Calculated properties

AlInBAs3 [Pmn21] | PBEsol (remark: doubtful: the gap is so narrow that the bands may be inverted) | directionally averaged hole effective mass (harmonic mean): 0.132 m₀
C54 TiSi2 [Fddd] | PBEsol | DOS within ~0.2 eV of E_F: 0.367 states/eV per atom
LaIrPt [Imma] | MACE-MPA-0 (machine-learned potential) | lowest optical-branch frequency at the BZ center (negative for an imaginary mode): 65.92 cm⁻¹
Y4Se3STe2 [C2] | TASK | conduction-band effective mass: 0.47 m₀
Zn3CdS3Se [Pmm2] | r2SCAN | conduction-band effective mass: 0.17 m₀
Al2GeO5 [Cmcm] | PBEsol | compression modulus: 203 GPa
SrBa2NP [P4/mmm] | PBEsol | atomic volume: 28.4 Å³/atom
InZnSr4 [P4/mmm] | r2SCAN | lattice parameter along the a axis: 4.030 angstrom | c: 14.50 angstrom | ρ_calc: 3.743 g/cm³ | average nearest-neighbour interatomic distance: 3.433 angstrom
CoNb2 [Fmmm] | PBEsol (remark: without LO-TO splitting) | highest-frequency Γ mode without LO–TO splitting: 219 cm⁻¹
W4Rh [R-3m], on the lattice of Nb4Rh | PBEsol+DMFT | largest lasting magnetic moment of any d shell in the paramagnetic regime: 0.173 μ_B | largest instantaneous d-electron local moment: 1.311 μ_B | mass enhancement m*/m: 1.064
NaYSTe [Cmmm] | LDA | atomic volume: 24.9 Å³/atom
Ag5Ti [P4/mmm] | r2SCAN (remark: doubtful: a missing or small moment may come from starting with too little spin, or none) | ρ × λ parallel to the c axis: 14.57 10⁻¹⁶ Ω m²
Ga3BP4 [R3m] | PET-MAD-S 1.6 (machine-learned potential) (remark: without LO-TO splitting) | highest-frequency Γ mode without LO–TO splitting: 718 cm⁻¹
AlTe [R3m], at 8 GPa | rev-vdW-DF2 (remark: without LO-TO splitting) | highest-frequency Γ mode without LO–TO splitting: 484 cm⁻¹
ordered In0.75Al0.25As [P3m1], +1.5% biaxial strain in the (0001) plane | r2SCAN | atomic volume: 27.6 Å³/atom
Zn6TiMg [P4/mmm] | PBEsol | atomic volume: 14.9 Å³/atom
RbIF6 [R-3], on the lattice of CsIF6 | HSE06 | calculated band gap: 5.08 eV
Zr2S [P63/mmc] | r2SCAN+SOC | DOS within ~0.2 eV of E_F: 0.389 states/eV per atom
WMn2Pt [P4/mmm], +1.6% uniaxial strain along [110] | PBEsol+SOC | net magnetic moment μ: 0.49 Bohr magnetons per atom
SrAg2Al3 [P6/mmm], on the lattice of SrPd2Al3 | PET-MAD-S 1.6 (machine-learned potential) | lowest optical-branch frequency at the BZ center (negative for an imaginary mode): 108.2 cm⁻¹
AlLuO3 [Imma] | PBEsol (remark: doubtful: two programs disagree under PBEsol) | ε_s: 36.2; vs experiment: AlLuO3 (hexagonal): static permittivity 10 (film, accumulation capacitance)
ordered Mg0.5Zn0.5O [P-4m2], +2% biaxial strain in the (001) plane, other dimensions held | HSE06 | calculated direct band gap: 3.338 eV; vs experiment: Mg0.5Zn0.5O (alloy, P63mc): band gap 4.5 eV (film)
OsSi4Sb4 [P1] | r2SCAN | directionally averaged hole effective mass (harmonic mean): 1.238 m₀
Y2TeH4 [R-3m] | MACE-MPA-0 (machine-learned potential) | polycrystalline shear modulus in the Voigt-Reuss-Hill approximation: 52.44 GPa | Young's modulus (Voigt–Reuss–Hill average): 127.7 GPa | elastic stiffness c11: 161.0 GPa | elastic stiffness c12: 40.62 GPa | elastic stiffness c13: 27.31 GPa | elastic stiffness c33: 166.5 GPa
2H-MoTe2 [P63/mmc], -0.5% uniaxial strain along [0001] | LDA | calculated band gap: 0.59 eV; vs experiment: unstrained MoTe2 (2H, P63/mmc): band gap 1.0 eV (bulk, indirect)
ordered Ga0.5Al0.5P [Pmc21] | LDA | atomic volume: 19.9 Å³/atom
RuFe2Nb9 [C2/m] | PET-OMat-S (machine-learned potential) | polycrystalline transverse sound velocity: 2.542 km/s | Θ_D (elastic): 333.8 K
WSSe [C2/m] | r2SCAN+rVV10 | ρ_calc: 8.452 g/cm³ | average nearest-neighbour interatomic distance: 2.461 angstrom | lattice parameter along the a axis: 12.85 angstrom | lattice parameter b: 3.239 angstrom | c: 5.615 angstrom | β (conventional cell): 97.49 deg
ordered Hg0.8Mg0.2S [R-3m] | HISS | calculated band gap: 0.00 eV
GaCsNH [P3m1] | M06 | calculated direct band gap: 3.387 eV
Sc3FeRh2 [P4/mmm] | PBEsol+SOC | DOS within ~0.2 eV of E_F: 0.744 states/eV per atom | largest local spin magnetic moment μ_spin: 0.234 μ_B | max. abs. orbital moment on a single atom: 0.024 μ_B
Bi2Sr2O7 [Imma], -0.5% biaxial strain in the (010) plane | r2SCAN (remark: without LO-TO splitting) | highest-frequency Γ mode without LO–TO splitting: 688 cm⁻¹